DFT results

* HgBaSi in #194: MACE-MPA-0 (machine-learned potential) elastic tensor component C44 24.97 GPa, isotropic Poisson ratio (VRH) 0.247, polycrystalline longitudinal sound velocity 3.392 km s⁻¹, shear sound speed (polycrystalline) 1.966 km s⁻¹, ΘD (elastic) 209.4 K
* U2Ti in P6/mmm: HSE06 formation energy per atom -0.12 eV per atom
* Mn2CrI6 in #12, +1% biaxial strain in the (001) plane, other dimensions held: r2SCAN+rVV10 maximum spin magnetic moment on a single atom 4.487 μ_B, strain-induced change in total energy 1.293 meV atom⁻¹, mean in-plane normal stress in the tension-positive convention 0.664 GPa
* Cu3Ag in #12, +2.4% biaxial strain in the (001) plane: LDA atomic volume 12.3 Å3/atom
* silver hexachlororhenate(IV) in #225: PBEsol atomic volume 22.5 Å3/atom; vs measured: Ag2ReCl6 (R-3): volume 23.19 Å³/atom (293 K, diffraction)
* NbSeBr2 in #5: r2SCAN+rVV10 (remark: doubtful: it includes the strain energy of another functional's geometry) formation energy per atom -1.05 eV per atom
* VSn3S2Se6 in #156: rev-vdW-DF2 atomic volume 23.9 Å3/atom
* COTe in #160, at 1 GPa: r2SCAN effective mass of electrons 0.98 m0
* rock-salt GaN in Fm-3m, +1.5% biaxial strain in the (110) plane, other dimensions held: LDA strain-induced change in total energy 7.406 meV atom⁻¹, mean in-plane normal stress in the tension-positive convention 8.800 GPa
* AgNi2Pd4Co in #99: r2SCAN atomic volume 13.7 Å3/atom
* MnBa3Sb2O6 in #164, at 3 GPa: PET-OMat-S (machine-learned potential) atomic volume 17.6 Å3/atom
* Cu2SrS2 in #139: PBEsol+D3 elastic tensor component C13 55.25 GPa, elastic tensor component C33 141.9 GPa, elastic tensor component C44 22.84 GPa, isotropic Poisson ratio (VRH) 0.324, polycrystalline longitudinal sound velocity 4.875 km s⁻¹, shear sound speed (polycrystalline) 2.486 km s⁻¹
* Pd6Ge2Si in #189: PET-OMat-S (machine-learned potential) lowest q = 0 optical phonon frequency ν_opt (minus sign if imaginary) 57.70 cm-1
* zinc monosulfide in #186, at 7.5 GPa: PET-MAD-S 1.6+D3(BJ) (machine-learned potential) atomic volume 17.8 Å3/atom; vs measured: ZnS (16-layer polytype, P63mc) at ambient pressure: volume 19.78 Å³/atom (diffraction)
* CsLaTi2O6 in P4/mmm: rSCAN (remark: doubtful: it includes the strain energy of another functional's geometry) formation energy per atom -3.25 eV per atom
* Mg4KAs3 in #123: r2SCAN hole effective mass mh* harmonically averaged over directions 0.653 m0
* C4N5Se3 in #2: r2SCAN+D3(BJ) density 3.368 g/cm^3, average nearest-neighbour interatomic distance 1.475 Å, a-axis lattice constant 4.272 Å, b lattice parameter 8.583 Å, c 10.14 Å, mean distance d_avg of the 2 nearest atoms from the Se site 1.819 Å
* MnBiO3 in Pm-3m: LDA atomic volume 11.2 Å3/atom
* IrLiCsCl6 in #149: r2SCAN electronic density of states near the Fermi level (within about 0.2 eV) 0.669 states/eV per atom, electron spin polarization in an energy window around EF -97.67 %, maximum spin magnetic moment on a single atom 0.584 μ_B
* Pb2ZnBeAs4 in #121: r2SCAN 589 nm reflectivity 42.43 %, refractive index at a wavelength of 589 nm 3.500, extinction coefficient at 589 nm 2.017, refractive index at a wavelength of 193 nm 1.090, extinction coefficient at 193 nm 2.321
* Al2NAs in Pmma: r2SCAN+D3(BJ) atomic volume 15.1 Å3/atom
* GaTi2C MAX phase, +2.4% uniaxial strain along [0001]: r2SCAN a-axis lattice constant 3.059 Å, c 13.68 Å, density 5.314 g/cm^3, average nearest-neighbour interatomic distance 2.302 Å, smallest first-neighbour distance of gallium 2.872 Å, longest center-to-vertex distance in the Ga coordination polyhedron 3.059 Å; vs measured: unstrained GaTi2C (MAX phase, P63/mmc): a = 3.07, c = 13.52 Å
* Sn6CuPd in #148: PBEsol lowest q = 0 optical phonon frequency ν_opt (minus sign if imaginary) 37.07 cm-1
* xenon in #225: HSE06+D3 atomic volume 71.9 Å3/atom
* WPt4Ni3 in I4/mmm: PET-OMat-S (machine-learned potential) VRH shear modulus G 89.20 GPa, Young's modulus (Voigt–Reuss–Hill average) 236.9 GPa, elastic tensor component C11 314.9 GPa, elastic tensor component C12 191.0 GPa, elastic tensor component C13 188.5 GPa, elastic tensor component C33 300.8 GPa
* Ru3FeCa2Si2P2 in #45: r2SCAN theoretical bandgap energy 0.00 eV
* CoNi3 in P4/nmm: r2SCAN elastic tensor component C13 168.8 GPa, elastic tensor component C33 310.9 GPa, elastic tensor component C44 147.5 GPa, maximum spin magnetic moment on a single atom 1.941 μ_B, isotropic Poisson ratio (VRH) 0.286, polycrystalline longitudinal sound velocity 6.274 km s⁻¹; vs measured: CoNi3 (Fm-3m): ordered moment 1.9 μB (for Co, neutron diffraction)
* Co15Fe4Mn in #123: PBEsol magnetic moment 1.40 μB per atom
* IrTi5 in #12: r2SCAN theoretical bandgap energy 0.00 eV
* C2H6Cl2STe in P21, on the lattice of C2H6Cl2SSe: r2SCAN+D3(BJ) theoretical bandgap energy 2.60 eV
* dilithium disulfide in #194: HSE06 theoretical bandgap energy 2.25 eV
* cubic perovskite strontium ferrate(IV) in #221, +2% biaxial strain in the (001) plane: PBEsol electronic density of states near the Fermi level (within about 0.2 eV) 0.229 states/eV per atom, electron spin polarization in an energy window around EF -28.87 %, maximum spin magnetic moment on a single atom 2.799 μ_B, strain-induced change in total energy 8.363 meV atom⁻¹, mean in-plane normal stress in the tension-positive convention 6.143 GPa; vs measured: unstrained SrFeO3 (cubic perovskite, Pm-3m): ordered moment 2.7 μB (for Fe, 77 K, stoichiometric, helical order)